DFT results

Calculations on the tetragonal In2Sc4O (001) surface [I4/mmm] with r²SCAN+rVV10 yield a vacuum work function of 3.69 eV.

Calculations on hexagonal AlMn3Nb2 [P63/mmc] with r2SCAN yield a ρ_calc of 7.06 g cm⁻³, an energy above the lowest-energy combination of other phases of -13 meV per atom, a cohesive energy of 4.54 eV/atom and a N(E_F) of 0.56 per eV per atom.

With r²SCAN, of the electrons alone, at long wavelengths, we obtain for La2MgO2Se2 [P-4m2] a refractive index of 2.279 and a refractive index anisotropy (Δn) of 0.078.

Calculations on Mn replacing Ga in monoclinic gallium(III) telluride [Cc] with r²SCAN+rVV10, against HSE06's band edges yield an acceptor level position above E_v of 0.07 eV and a deepest defect level measured from the nearest band edge of 0.07 eV.

With r2SCAN, we obtain for C15 Fe2Lu a V/N of 15.6 Å^3/atom.

With r2SCAN, we obtain for the monoclinic TeSO4 (010) surface [Cc] an E_vac − E_CBM (semilocal DFT) of 3.86 eV and a depth of the valence band maximum below the vacuum level in semilocal DFT of 7.31 eV.

Calculations on orthorhombic GaHfGe [Cmcm] with r2SCAN yield a ρ_calc of 10.08 g cm⁻³, an energy above the lowest-energy combination of other phases of 19 meV per atom, a cohesive energy of 4.88 eV/atom and a N(E_F) of 0.36 per eV per atom.

With r2SCAN, we obtain for orthorhombic AlY16Si31 [Fmm2] a formation energy of -0.55 eV/atom.

Calculations on monoclinic Au8As7O32P [C2] with r2SCAN yield a V/N of 15.2 Å^3/atom.

Calculations on cubic Ca3PI3 [I4132] with PBEsol ΔSCF, scaled to measurement yield an estimated position of the lowest-energy 4f–5d absorption of trivalent cerium of 2.73 eV.

With HSE06, we obtain for monoclinic Er2CO [C2/c] (remark: 4f levels left out) a theoretical bandgap energy of 0.08 eV.

Calculations on rhombohedral Sn15ZrMg16O48 [R3] with r²SCANh yield a theoretical bandgap energy of 4.57 eV.

With r2SCAN, we obtain for rhombohedral Zn17Yb2 [R-3m] a net magnetization of 0.00 Bohr magnetons per atom.

With r2SCAN, we obtain for orthorhombic Al4CoCe [Pmma] an elongation of the equilibrium crystal shape of 1.06, an equilibrium crystal shape (ECS) flatness of 1.11, a fraction of the Wulff shape covered by the predominant {hkl} family of 36 %, an area-weighted mean surface energy from the Wulff construction of 1.437 J/m^2, a formation energy at a particle size of 5 nm of -0.289 eV/atom and a sphericity of the equilibrium crystal shape of 0.95.

With r2SCAN, we obtain for tetragonal Mo7V [P4/mmm] a formation energy of -0.06 eV/atom.

Calculations on cubic CdRh2Zr [Fm-3m] with r2SCAN yield a net magnetization of 0.00 Bohr magnetons per atom.

Calculations on LaAuO2 [P63/mmc] with r2SCAN yield a theoretical bandgap energy of 2.91 eV.

Calculations on orthorhombic iridium diboride [Pmmn] with PBEsol yield a bulk elastic modulus of 296 GPa.

With r2SCAN, we obtain for Ir2ZnSi [P4/mmm] a net magnetization of 0.00 Bohr magnetons per atom.

Calculations on orthorhombic HgCu2SiS4 [Pmn21] with HSE06 yield a theoretical bandgap energy of 1.68 eV.

With r²SCAN+rVV10, we obtain for tetragonal SnBeCu2Te4 [I-42m] a bulk elastic modulus of 56 GPa.

Calculations on trigonal Ga3Fe2Mn4 [P-3m1] with r2SCAN yield a formation energy of -0.12 eV/atom.

Calculations on monoclinic Ni5Fe [C2/m] with r2SCAN yield a mean formation energy of a set of vacancies of 1.60 eV.

With HSE06, we obtain for rhombohedral IrBi15Lu16O48 [R3] a theoretical bandgap energy of 3.30 eV.

With HSE06+D3, we obtain for monoclinic ordered Bi2Te2.5S0.5 [Cm] a theoretical bandgap energy of 0.63 eV.

With r²SCAN+rVV10, we obtain for the (001) surface of Cs2Zn3S4 [Ibam] (remark: may be polar) an E_surf of 1.19 J/m^2.

Calculations on tetragonal TlRb4SbCl12 [I41/amd] (no spin) with r²SCAN+rVV10 yield a V/N of 28.5 Å^3/atom.

Calculations on cubic In31SiN32 [Pm-3m] with r²SCANh yield a theoretical bandgap energy of 0.00 eV.

With r2SCAN, we obtain for triclinic NbSi23O48 [P1] (remark: the magnetic order is undecided) a highest magnetic moment on any atom of 0.38 Bohr magnetons, a net magnetization of 0.01 T and a lowest energy among non-FM spin configurations, referenced to FM of 0.0 meV per magnetic atom.

With r2SCAN, we obtain for the orthorhombic Zn7Pt4La3 (001) surface [Immm] a vacuum work function of 3.08 eV.

Calculations on the tetragonal Co4Fe5 (210) surface [I4/mmm] with r2SCAN yield an E_surf of 2.84 J/m^2.

Calculations on tetragonal FeMo4B3 [I4/mcm] with r2SCAN yield a bulk elastic modulus of 297 GPa.